Computed values

Q: What does PBE give for MnRbF$_4$ [P2, #3]?
A: The volumetric mass density is 3.41 g/cc and the E$_{coh}$ per atom is 4.17 eV atom⁻¹.

Q: What does PBEsol+DMFT at 600 K give for Li$_3$GeVO$_5$ [C2/m, #12] (double counting: following, kelvin: 600)?
A: The magnetic-ion contribution to the states at the poorer edge of the DMFT gap (0 if there is no gap or a wide band sets it) is 87 %.

Q: What does PBE give for SmBi2O4Cl [P4/mmm] (remark: 4f levels left out)?
A: The theoretical smallest direct band-gap energy E$_g$,dir is 1.63 eV.

Q: What does r²SCAN give for Be3NbN3 [P63/mmc]?
A: The volumetric mass density is 4.85 g/cc, the energy above the lowest-energy combination of other phases is 160 meV per atom and the E$_{coh}$ per atom is 5.69 eV atom⁻¹.

Q: What does r2SCAN+rVV10 give for Sr2PbS3 [P-3m1]?
A: The net magnetization is 0.00 Bohr magnetons per atom.

Q: What does r²SCAN give for ZnCo$_8$Fe$_{14}$Zr$_6$ [F$\bar{4}$3m, #216]?
A: The volumetric mass density is 7.75 g/cc, the energy above the lowest-energy combination of other phases is 81 meV per atom, the E$_{coh}$ per atom is 4.93 eV atom⁻¹ and the density of states at the Fermi level is 0.93 per eV per atom.

Task: estimate the HSE06 result for LiBO$_2$ [Pna2$_1$, #33].
Answer: theoretical energy band gap 10.13 eV
In experiments on LiBO2 (P21/c), the optical gap is 7.56 eV (vacuum-UV transmission cutoff).

Task: estimate the r2SCAN+U+rVV10 result for MoNaCl$_6$ [P$\bar{1}$, #2].
Answer: volume 24.6 A^3/atom

Q: What does HSE06 give for LiCrVF6 [P-31c]?
A: The theoretical energy band gap is 2.45 eV.

Q: What does r2SCAN+rVV10 give for Sn$_2$Sb$_2$Te$_5$ [P$\bar{3}$m1, #164]?
A: The volumetric mass density is 6.39 g/cc, the energy above the lowest-energy combination of other phases is 1 meV per atom and the E$_{coh}$ per atom is 2.98 eV atom⁻¹.

Q: What does HSE06 give for Li6Ca3Mg2O8 [R-3m]?
A: The theoretical smallest direct band-gap energy E$_g$,dir is 6.21 eV.

Task: estimate the r²SCAN result for tetragonal OsCoSr$_2$O$_6$.
Answer: heat of formation -2.10 eV atom⁻¹